DFT results

DFT-PBE run on AgInCuSn in Pm finished: V/N = 21.0 Å³ per atom
DFT-r2SCAN run on LiNbO3 in Amm2 finished: V/N = 12.8 Å³ per atom [experimental value: LiNbO3 (R3c): volume 10.62 Å³/atom (293 K, diffraction)]